Zn2Zr13 (113) (P-1, No. 2) by DFT (r2SCAN) -> work function 3.8 eV
V2CrKO7 (P2/c, No. 13) by r²SCAN+U -> volume 12 Å³ per atom
IrAsSe (P213) by hybrid DFT (HSE06) -> calculated least direct gap 2.53 eV, calculated band gap with spin-orbit coupling 2.08 eV
Cd4Au2Mg5 (C2/m, No. 12) by DFT (r2SCAN) -> density 7.36 g/cm³, energy above competing phases 21 meV/atom, cohesive energy 2.07 eV/atom, states at Fermi level 0.28 per eV per atom
Pd3Sb2P (Cmc21) by DFT (r2SCAN) -> bulk modulus 116 GPa
TiSi17N24 (Pm, No. 6) by DFT (r2SCAN) -> volume 11 Å³ per atom
Ga2Nb3 (P4/mbm, No. 127), neutral point defect V_{Nb} by DFT (r2SCAN) -> change of the net moment by a vacancy 0.00 μB
WZn3O6 (R3, No. 146) by hybrid DFT (HSE06) -> calculated band gap 4.1 eV
Ba2TeBr2 (P-3m1, No. 164) by r²SCAN+U ΔSCF, scaled to measurement -> estimated energy of Ce³⁺'s lowest 4f-5d absorption 3.17 eV
Bi2BaO6 (P-31m, No. 162) by DFT (r2SCAN) -> energy of formation -1.5 eV per atom
NdCoC2 (Cc) by DFT (r2SCAN) -> energy of formation -0.3 eV per atom
IrSnSe (001) (P2_1/c, No. 14) by r²SCAN+rVV10 -> work function 4.8 eV
Fe2B2O5 (iron pyroborate) (P-1, No. 2) by hybrid DFT (HSE06) -> net moment 0.0 μB per atom
InZnAsTe (Pmm2, No. 25), neutral point defect V_{Zn}, Zn-rich conditions by r²SCAN+rVV10 -> defect formation energy 2.5 eV
PtLaGe (110) (I4_1md, No. 109) by DFT (r2SCAN) -> surface energy 1.1 J/m²
Sn3Be8NbSi4As16 (I-4, No. 82) by hybrid DFT (HSE06) -> calculated band gap 0.9 eV
NbTa2C2 (R-3m, No. 166) by DFT-PBEsol -> volume 13 Å³ per atom
Sr2NiMoO6 (strontium nickel molybdate) (I4/m, No. 87) by PBE0 -> calculated band gap 4.3 eV [experiment: Sr2NiMoO6 (I4/m): band gap 2.1 eV (nanostructure, optical absorption)]
Ag9Mg3Ca2 (C222, No. 21) by DFT (r2SCAN) -> density 6.67 g/cm³, energy above competing phases 12 meV/atom, cohesive energy 2.72 eV/atom, states at Fermi level 0.31 per eV per atom
Rb2TeS (Pnma, No. 62) by r²SCAN+rVV10 -> net moment 0.0 μB per atom
VNb24La7O72 (P1, No. 1) by DFT (r2SCAN) -> energy of formation -3.1 eV per atom
Mo6WNb3 (P2_1/m, No. 11) by DFT (r2SCAN) -> calculated band gap 0.0 eV
Cd3MgTe4 (Amm2, No. 38), point defect B_{i} by r²SCAN+rVV10 -> binding energy of one added B atom -4.36 eV, volume that one added B atom takes up 19.2 Å³, change of the cell's net moment with one B atom added 1 μB
Ca3Ir2In2 (Pbcm) by DFT (r2SCAN) -> bulk modulus 61 GPa
CoTi2Si2 (C2/m, No. 12) by DFT (r2SCAN) -> volume 14 Å³ per atom
AcLa3 (I4/mmm, No. 139) by DFT (r2SCAN) -> volume 39 Å³ per atom
ZnMgS2 (Pna2_1, No. 33) by a fit to the RPA's screening (on r²SCAN's bands) -> inverse range of the screening 1.24 Å⁻¹
YCaSbSe4 (P2/m, No. 10) by r²SCAN+rVV10 -> density 4.80 g/cm³, energy above competing phases 35 meV/atom, cohesive energy 4.40 eV/atom
NaGaO2 (Pna21), neutral O vacancy by hybrid DFT (HSE06) -> change of the net moment by a vacancy 0.00 μB
Tl5Cd2 (I4/mmm, No. 139) by r²SCAN+rVV10 -> elongation of the equilibrium shape 1, flatness of the equilibrium shape 1.19, mean surface energy of the equilibrium shape 0.524 J/m², formation energy of a 5 nm particle 0.138 eV per atom, sphericity of the equilibrium shape 0.96
GaNb4B (P4/mcc, No. 124) by DFT-PBEsol -> energy of formation -0.4 eV per atom
ZrTa2Al4 (I4/mmm), (301) surface by DFT (r2SCAN) -> surface energy 2.2 J/m²